{"formula": "Al2Pd8Se", "sg": "P4/mmm", "xc": "r²SCAN", "bulk modulus B_0 [GPa]": 164}
{"formula": "AlCo2Cr", "sg": "Fm-3m", "xc": "r²SCAN", "bulk modulus B_0 [GPa]": 216}
{"formula": "BF4Ga", "sg": "Pnma", "xc": "r²SCAN", "bulk modulus B_0 [GPa]": 13}
{"formula": "C2H8Cl2N4NiS2", "sg": "Cc", "xc": "r2SCAN+rVV10", "bulk modulus B_0 [GPa]": 17}
{"formula": "Sc8GeP3Se4", "sg": "R-3m", "xc": "r²SCAN", "bulk modulus B_0 [GPa]": 91}
{"formula": "Al5AuPtSr", "sg": "Imm2", "xc": "r²SCAN", "bulk modulus B_0 [GPa]": 90}
{"formula": "NbO2", "sg": "P-1", "xc": "r²SCAN", "bulk modulus B_0 [GPa]": 138, "measured": "NbO2 (distorted rutile (alpha), I41/a): bulk modulus = 230 GPa (powder, equation of state from x-ray diffraction)"}
{"formula": "AsBaRu", "sg": "P4/nmm", "xc": "r2SCAN+rVV10", "bulk modulus B_0 [GPa]": 34}
{"formula": "Ce2In8Ir", "sg": "P4/mmm", "xc": "r²SCAN", "bulk modulus B_0 [GPa]": 69, "measured": "bulk modulus = 69.4 GPa (tetragonal Ho2CoGa8 type, powder, 295 K, high-pressure x-ray diffraction)"}
{"formula": "Ta6O13", "sg": "C2/m", "xc": "r²SCAN", "bulk modulus B_0 [GPa]": 192}
{"formula": "double perovskite LiNd2O6Os", "xc": "r²SCAN", "bulk modulus B_0 [GPa]": 123}
{"formula": "Ca3Hg2", "sg": "P4/mbm", "xc": "r²SCAN", "bulk modulus B_0 [GPa]": 34}